Computed values

1. Al₃NbMo₄ (P4/mmm): rSCAN density of states N(E) averaged over approximately EF ± 0.2 eV 0.598 states/eV per atom
2. Cs₃OsO₄ (I4/mmm): r2SCAN density of states N(E) averaged over approximately EF ± 0.2 eV 0.659 states/eV per atom, spin polarisation near the Fermi level 100 %, largest atomic spin magnetic moment 0.668 μB
3. MgHf3C (Pm-3m): PBEsol lowest zone-center optical phonon frequency (negative if imaginary) 128.9 cm^-1, reflectivity at 589 nm 41.39 %, real part of the complex refractive index at 589 nm 3.363, k at 193 nm 2.139
4. In4SeS3 (Cm): MGGAC hole effective mass mh* harmonically averaged over directions 0.403 mₑ
5. In3GaTe4, sheet, -0.75% uniaxial strain along a shortest lattice vector: PET-OMAD-S (machine-learned potential) strain energy per atom 0.290 meV per atom, uniaxial stress as force per unit width (positive for tension) -0.318 N/m
6. 2H-strontium nickelate, P = 9 GPa: PBEsol electron effective mass 1.08 mₑ
7. MoH₃F₃ (R3m): PBEsol+DMFT largest local d moment surviving at long times in the paramagnet 0.000 μB, instantaneous d-shell moment (maximum over sites) 1.311 μB
8. AlAg3Cu4 (Pmm2): r2SCAN density of states N(E) averaged over approximately EF ± 0.2 eV 0.259 states/eV per atom
9. TaNb₃N₄ (C2/c): PET-OMat-S (machine-learned potential) bulk elastic modulus 330 GPa
10. TiFeCoIn (F4̄3m): LDA formation energy per atom -0.30 eV/atom
11. Sr₂Rh₄NiP₃ (P4̄m2), (100) plane strained biaxially by +2%: vdW-DF2 density of states N(E) averaged over approximately EF ± 0.2 eV 0.764 states/eV per atom, spin polarisation near the Fermi level -0.33 %, largest atomic spin magnetic moment 0.159 μB
12. Hf₃SnS₅Se₃ (P3m1): HSE06 theoretical band gap 1.21 eV
13. NaMgSb (P4/nmm), +1% uniaxial strain along [110]: HSE06@PBE theoretical band gap 1.58 eV
14. Ir2PbB2 (I4/mmm): LDA mean atomic volume 13.6 A^3/atom
15. K₃Na₂AuO₂Te (P4̄m2), (001) plane strained biaxially by +1%: LDA hole effective mass mh* harmonically averaged over directions 1.235 mₑ, strain energy per atom 0.984 meV per atom, direction-averaged in-plane stress σip (positive for tension) 0.617 GPa
16. BeCd3Te3S (R3m): PET-OMAD-S (machine-learned potential) lowest zone-center optical phonon frequency (negative if imaginary) 38.51 cm^-1
17. CaMgO₄ (P2₁/c), ordered, space group P1̄, 67% unlike pairs: HSE06 theoretical band gap 5.88 eV
18. iodine (I4/mmm): optB88-vdW mean atomic volume 41.2 A^3/atom [experiment: I (Cmce): volume = 41.15 Å³/atom (100 K, diffraction)]
19. MgBeZn4S6 (Cm): HSE06 cell parameter a 6.566 Å, unit cell dimension b 11.37 Å, unit-cell parameter c 6.209 Å, crystallographic density Dx 3.490 g/cm^3, mean nearest-neighbor separation 2.254 Å, conventional unit cell angle β 90.03 °
20. Co₃PtAl₄ (Im3̄m): PBEsol magnetic moment 0.16 μB/atom
21. vanadium monoselenide (P6₃/mmc), uniaxial strain ε = +2.4% along [11̄00]: r2SCAN (remark: not the ground state) cell parameter a 3.850 Å, unit-cell parameter c 6.162 Å, crystallographic density Dx 5.541 g/cm^3, mean nearest-neighbor separation 2.683 Å, minimum first-shell coordination distance d_min of Se 2.683 Å, largest Se–ligand distance in the first coordination shell 2.707 Å [experiment: unstrained VSe (NiAs type, P63/mmc): a = 3.58, c = 5.98 Å]
22. Nb₄W (I4/m): GAM density of states N(E) averaged over approximately EF ± 0.2 eV 1.216 states/eV per atom
23. lanthanum lutetium oxide (Pnma): PBEsol hole effective mass mh* harmonically averaged over directions 1.098 mₑ
24. Na4Si3Ge (Pmm2): PBEsol formation energy per atom 0.01 eV/atom
25. FeRh₂Al₃ (P4/mmm): r2SCAN lowest zone-center optical phonon frequency (negative if imaginary) 128.7 cm^-1
26. Ca2SnSe4 (Cmmm): LDA median energy of optical excitations 4.521 eV
27. CuAs₂O₆ (P1̄): PBEsol+SOC magnetic moment 0.11 μB/atom
28. VSeTe (P3m1): TASK magnetic moment 0.46 μB/atom
29. SnSi₆C₃Ge₄ (R3m): HSE06 (remark: doubtful: it includes the strain energy of another functional's geometry) formation energy per atom 0.37 eV/atom
30. C₂H₆Zn (P2₁/c): r²SCAN+D3(BJ) (remark: doubtful) hole effective mass mh* harmonically averaged over directions 1.718 mₑ
31. Ni₂Co₃In₃ (P6̄2m), in the Pd₂Co₃In₃ lattice: optPBE-vdW magnetic moment 0.57 μB/atom
32. K₂MgZrSe₃S (C2/m), ordered, space group C2/m, 50% unlike pairs: PBEsol mean atomic volume 24.9 A^3/atom